Calculated properties

MS2 predicts that a two-dimensional crystal of CdI2-type hafnium diselenide (thickness of 3 layers) has a theoretical band gap E_g of 0.54 eV. Experiment gives bulk HfSe2 (CdI2 type, P-3m1) a band gap of 1.13 eV (indirect, optical absorption). HSE06 predicts that CsRbSnIBr5 in Imm2 has a theoretical band gap E_g of 1.79 eV. HSE06@PBE gives CuAu-ordered InGaP2 in P-4m2 a theoretical band gap E_g of 1.73 eV. In experiments on Ga0.5In0.5P (alloy, F-43m), the band gap is 1.85 eV (direct). LDA gives CdMg3SeTe3 in Pmm2 a theoretical band gap E_g of 1.72 eV. PBE0 gives BaSrC₄N₄S₄ in C2, No. 5 a theoretical band gap E_g of 5.65 eV. PBEsol gives LaCu2 in P6/mmm a theoretical band gap E_g of 0.00 eV. PBE0@PBE predicts that c-boron nitride(110) surface (film 5.1 angstroms in thickness) has a theoretical band gap E_g of 4.78 eV. When bulk BN (cubic, F-43m) is measured, the band gap is 6.4 eV. PBEsol predicts that CdHgBe₂S₄(11-20) surface in P3m1, No. 156 (film 7.5 angstroms in thickness) has a theoretical band gap E_g of 1.83 eV. r²SCAN predicts that Na₉SbP₂ in Immm, No. 71 has a theoretical band gap E_g of 1.23 eV. RPBE predicts that Zn₄Se₂STe in Pm, No. 6 has a theoretical band gap E_g of 0.97 eV. PBEsol predicts that Sc₃Hf₃FeTe₂ in Amm2, No. 38 has a theoretical band gap E_g of 0.00 eV. TPSS predicts that a two-dimensional crystal of Zn₂PBr in P3m1, No. 156 (thickness of 3 layers) has a theoretical band gap E_g of 0.00 eV. LDA predicts that B2 potassium bromide has a theoretical band gap E_g of 3.48 eV. Measurements on KBr (phase not stated) find a band gap of 7.4 eV (single crystal, direct). HSE06@PBE gives Cd2HfSiO6 in Cm a theoretical band gap E_g of 3.60 eV. rev-vdW-DF2 gives a two-dimensional crystal of NbW₂S₄Se₂ in Cm, No. 8 (1L nanosheet) a theoretical band gap E_g of 0.00 eV. PBEsol predicts that GeO2 in P6422 has a theoretical band gap E_g of 2.99 eV. Experiment gives GeO2 (rutile, P42/mnm) a band gap of 4.6 eV. r²SCAN+rVV10 gives Ti₄NbRu₅(101) surface in P4/m, No. 83 (film 8.4 angstroms in thickness) a theoretical band gap E_g of 0.00 eV. PBEsol+U predicts that CaPbTi2O6 in P4/mmm has a theoretical band gap E_g of 2.22 eV. PBEsol predicts that CsLaCdN₂(100) surface in Cmc2₁, No. 36 (film 3.7 angstroms in thickness) has a theoretical band gap E_g of 0.66 eV. PBEsol gives Mg₄ZrGeO₈ in I-4, No. 82 a theoretical band gap E_g of 3.13 eV. r²SCAN+rVV10 predicts that H₂CrO₂ in Cmc2₁, No. 36 (remark: not the ground state) has a theoretical band gap E_g of 1.16 eV. HSE06 gives Pb₄CdTe₅ in I4/m, No. 87 a theoretical band gap E_g of 0.52 eV. PBE+D3(BJ) predicts that a sheet of PdTaNbSe6 in Cm (1 layer) has a theoretical band gap E_g of 0.00 eV. HSE06@PBE gives wurtzite zinc selenide(10-10) surface (film 14.0 angstroms in thickness) a theoretical band gap E_g of 2.47 eV. As measured, bulk ZnSe (wurtzite, P63mc) has a band gap of 2.8 eV (0 K, direct). r²SCAN+rVV10 predicts that a (010) slab of cobalt diphosphide (CoP₂) in P2₁/c, No. 14 (film 11.1 angstroms in thickness) has a theoretical band gap E_g of 0.23 eV. In experiments on bulk CoP2 (P21/c), the band gap is 0.34 eV (powder, temperature dependence of resistivity). HSE06@PBE gives AlInS3 in R3c a theoretical band gap E_g of 2.64 eV. LDA gives SnGe₂Si₅ in Amm2, No. 38 a theoretical band gap E_g of 0.19 eV. HSEsol predicts that the (110) surface of ZnSnSb2 in I-42d (4.4 Å film) has a theoretical band gap E_g of 1.01 eV. When bulk ZnSnSb2 (chalcopyrite, I-42d) is measured, the band gap is 0.4 eV (298 K). HSE06+D3(BJ)-ATM predicts that In₃GaSeS₃ in Pm, No. 6 has a theoretical band gap E_g of 1.50 eV. HSE06@PBE predicts that a sheet of ZrSSe in P3m1 (1 layer) has a theoretical band gap E_g of 1.51 eV. Experimentally, bulk ZrSSe (alloy, P-3m1) has a band gap of 1.32 eV (optical absorption). PBE0@PBE gives Sb₈Se₃S₉ in Pm, No. 6 a theoretical band gap E_g of 2.14 eV. PBE gives a (001) slab of sodium thioarsenate (Na₃AsS₄) in P-42₁c, No. 114 (film 14.4 angstroms in thickness) a theoretical band gap E_g of 1.72 eV.